HSE06 run on tetragonal zirconium titanium niobium nitride (Zr₂TiNb₂N₅) (I4mm, #107) (remark: doubtful: it includes the strain energy of another functional's geometry) finished: energy of formation = -1.5 eV/atom
HISS run on scheelite-type CaMoO₄ (I4₁/a, #88), Gd dopant on a Ca site, 1/4 substitution finished: calculated widest gap near the Fermi level = 3.671 eV, calculated gap between filled and empty levels = 0.600 eV, net spin moment of the cell = 8 μB, largest spin moment on one atom = 6.897 μB; vs experimental value: undoped CaMoO4 (I41/a): band gap 3.87 eV (powder, optical band gap)